{"compound": "Mg2PbSiBi4", "space_group": "I-4", "method": "HSE06", "volume [Å³ per atom]": 36}
{"compound": "calcium nickel nitride", "space_group": "P4_2/mmc", "method": "WC", "volume [Å³ per atom]": 14, "experiment": "volume 14.98 Å³/atom (diffraction)"}